First-principles data

With GGA-PBEsol, we obtain for La1 Lu1 O3 (space group #156) (under uniaxial strain of -0.75% in the [11-20] direction) (remark: without LO-TO splitting) a top zone-centre optical mode of 516 cm-1.

Calculations on ordered AlP0.5As0.25Sb0.25 (space group #156) with GGA-PBEsol yield a V/N of 23 Å³/atom.

Calculations on Mo1 Pt1 Ta2 (space group #123) with GGA-PBEsol yield a lowest Γ-point phonon frequency excluding acoustic modes (imaginary reported as negative) of 108.8 cm-1.

Calculations on Cd1 Hg3 Te7 Zn3 (space group #160) with Stillinger-Weber (force field) yield a V/N of 31 Å³/atom.

With GGA-PBEsol, we obtain for LiNb13O33 (space group C2/m) (+0.75% shear strain between [100] and [010]) (remark: doubtful: the cells may differ in a second way, such as a distortion that only some of them made, so their differences needn't come from the stated change) a calculated energy band gap of 1.8 eV.

Calculations on anti-Ruddlesden–Popper Ca4As2O (space group I4/mmm) (-1.5% biaxial strain in the (100) plane) with DD-r2SCANH yield a calculated lowest direct bandgap of 2.370 eV.

With HSE12s+SOC, we obtain for La1 Pd1 (space group #194) a calculated energy band gap of 0.0 eV.

With r²SCAN, we obtain for Ag1 Ti1 (space group #166) a near-Fermi-level density of states (DOS, window half-width ≈ 0.4 eV) of 1.176 states/eV per atom.

Measurements on O2 S1 (Aea2) find a volume of 18.45 Å³/atom (143 K, diffraction). With HSE06+D3, we obtain for O2 S1 (space group #41) a V/N of 19 Å³/atom.

With GGA-PBEsol, we obtain for Co5 Mn3 Pd2 (space group #156) an a of 2.533 angstrom, a lattice parameter c of 20.13 angstrom, a density ρ of 9.981 g/cc and an average nearest-neighbor distance ⟨d_NN⟩ of 2.431 angstrom.

Measurements on TiNiSn (F-43m) find a density of 7.14 g/cm³ (AgAsMg type, powder, X-ray density) and a = 5.94 Å (half-Heusler). With GGA-PBEsol, we obtain for half-Heusler TiNiSn a density ρ of 7.402 g/cc, an average nearest-neighbor distance ⟨d_NN⟩ of 2.541 angstrom, an a of 5.869 angstrom and a Ti-site bond length averaged over the 4 nearest neighbours of 2.541 angstrom.

Calculations on Co1 In1 Sc2 (space group #123) with r²SCAN yield a B_0 of 85 GPa.